First-principles data

L12 Pd3Pt; LAK (remark: doubtful); density of states within about 0.4 eV of the Fermi level: 1.556 states/eV per atom
AsNbPTa (Imm2, no. 44); r²SCAN; density of states within about 0.4 eV of the Fermi level: 0.193 states/eV per atom
Al4CuPt (I422, no. 97); GGA-PBEsol; density of states within about 0.4 eV of the Fermi level: 0.362 states/eV per atom
B4C4LaY (P4/m, no. 83); r²SCAN; density of states within about 0.4 eV of the Fermi level: 0.176 states/eV per atom
AgW4 (I4/mmm, no. 139), Au_Ag defect, substitution level 1/5; GGA-PBEsol; density of states within about 0.4 eV of the Fermi level: 0.814 states/eV per atom
SiSn (R3m, no. 160), Bi_Sn defect (next to 4 Sn), substitution level 1/16; GGA-PBE; density of states within about 0.4 eV of the Fermi level: 0.183 states/eV per atom
α-Sn; GGA-PBE; density of states within about 0.4 eV of the Fermi level: 0.106 states/eV per atom; shear modulus (Hill average): 20.14 GPa; Young's modulus (Hill average): 50.82 GPa; elastic constant C11: 54.31 GPa; elastic constant C12: 26.19 GPa; elastic constant C44: 25.62 GPa [measured: C11 = 69 GPa (cubic, single crystal), C12 = 29.3 GPa (gray tin), C44 = 32 GPa (inelastic neutron scattering data); Sn (body-centred tetragonal, I41/amd): shear modulus = 19 GPa; Sn (tetragonal (white tin), I41/amd): Young's modulus = 53 GPa]
Ni2Th (Fd-3m, no. 227), neutral V_Th defect, supercell size: 24 atoms; r²SCAN; density of states within about 0.4 eV of the Fermi level: 0.708 states/eV per atom
S4TaW (P-6m2, no. 187); optB88-vdW; density of states within about 0.4 eV of the Fermi level: 0.349 states/eV per atom
GeSn3 (P2/m), Ga substituting for Sn (next to 1 Ge and 3 Sn), 8.33% Ga; GGA-PBEsol; density of states within about 0.4 eV of the Fermi level: 0.183 states/eV per atom
CoNiSi4 (Pmmn, no. 59), Fe_Co defect, substitution level 1/4; GGA-PBE; density of states within about 0.4 eV of the Fermi level: 0.251 states/eV per atom
H4ScTi (R-3m, no. 166); r²SCAN; density of states within about 0.4 eV of the Fermi level: 0.286 states/eV per atom
TaZrS4 (P2/m), neutral Ta-on-Zr antisite, 24-atom cell; r2SCAN+D3(BJ); density of states within about 0.4 eV of the Fermi level: 0.384 states/eV per atom
ClPt2S5Se2Ta2 (P3m1, no. 156), well-separated dopants; optB88-vdW (remark: doubtful: the cells may differ in a second way, such as a distortion that only some of them made, so their differences needn't come from the stated change); density of states within about 0.4 eV of the Fermi level: 0.420 states/eV per atom
MoW7 (C2/m, no. 12), neutral H_i defect, supercell size: 32 atoms; r²SCAN; density of states within about 0.4 eV of the Fermi level: 0.445 states/eV per atom
O8TiV3 (Cm, no. 8); r²SCAN; density of states within about 0.4 eV of the Fermi level: 0.282 states/eV per atom; spin polarisation near the Fermi level: 99.79 %; largest spin moment on one atom: 1.029 μB
Ta2N (P-31m), neutral Ta interstitial, 27-atom cell; LDA; density of states within about 0.4 eV of the Fermi level: 0.444 states/eV per atom
CN2Ti3 (P-3m1, no. 164), neutral B_i defect, supercell size: 24 atoms; LDA; density of states within about 0.4 eV of the Fermi level: 0.334 states/eV per atom
L21 Co2CrSi; GGA-PBEsol; density of states within about 0.4 eV of the Fermi level: 0.709 states/eV per atom; spin polarisation near the Fermi level: 75.19 %; largest spin moment on one atom: 1.866 μB
fcc Co; GGA-PBE; density of states within about 0.4 eV of the Fermi level: 1.143 states/eV per atom; spin polarisation near the Fermi level: -69.17 %; largest spin moment on one atom: 1.631 μB; Drude plasma energy (mean over directions): 7.414 eV; resistivity times mean free path, ρλ (mean over directions): 4.559 10⁻¹⁶ Ω m² [measured: Co (P63/mmc): plasma energy = 3.97 eV (Drude fit by eye to infrared optical constants), product of resistivity and mean free path = 12.2 10⁻¹⁶ Ω m² (film, by Fuchs' model, Fuchs-Sondheimer fit of resistivity against thickness); Co (cubic close-packed (fcc), nanocrystalline, Fm-3m): ordered moment = 1.8 μB (film, 21.6 nm, for Co, 300 K, SQUID magnetometry)]
Al5BN4P2 (P3m1, no. 156), As_P defect (3-fold site), substitution level 1/8; LDA; density of states within about 0.4 eV of the Fermi level: 0.107 states/eV per atom
Al4IrNiPtRu (Pmmm, no. 47), Ag_Pt defect, substitution level 1/4; GGA-PBEsol; density of states within about 0.4 eV of the Fermi level: 0.354 states/eV per atom
AlIr (P3m1, no. 156), Cd_Al defect (site 2 of 4), -3% biaxial strain in the (0001) plane, 1/16 doping; GGA-PBE; density of states within about 0.4 eV of the Fermi level: 0.553 states/eV per atom
InGa6As2Sb5 (R3m); r²SCAN; density of states within about 0.4 eV of the Fermi level: 0.037 states/eV per atom
Na2CdPb (F-43m), neutral Cd-on-Pb antisite, 32-atom cell; GGA-PBE; density of states within about 0.4 eV of the Fermi level: 0.259 states/eV per atom
Co3PtSi4 (R3, no. 146), Ni_Si defect (next to 6 Co, 1 Pt and 6 Si), 6.25% Ni-doped; GGA-PBE; density of states within about 0.4 eV of the Fermi level: 0.379 states/eV per atom
TiNiSi2 (Pmn21); GGA-PBEsol; density of states within about 0.4 eV of the Fermi level: 0.409 states/eV per atom
Li2Si3Zn (Cm, no. 8); GGA-PBE; density of states within about 0.4 eV of the Fermi level: 0.166 states/eV per atom
AlAsIn2Sb2 (P3m1, no. 156); revPBE; density of states within about 0.4 eV of the Fermi level: 0.059 states/eV per atom
CGe3 (P3m1, no. 156), neutral V_Ge defect (site 5 of 6), supercell size: 32 atoms; GFN1-xTB (tight binding); density of states within about 0.4 eV of the Fermi level: 0.216 states/eV per atom
C3Ta2Zr (P-3m1, no. 164), Sc_Zr defect, substitution level 1/4; optB86b-vdW; density of states within about 0.4 eV of the Fermi level: 0.280 states/eV per atom
C4Ge2Si5Sn (P3m1, no. 156), P_Ge defect (3-fold site), 25% P-doped; GGA-PBEsol; density of states within about 0.4 eV of the Fermi level: 0.236 states/eV per atom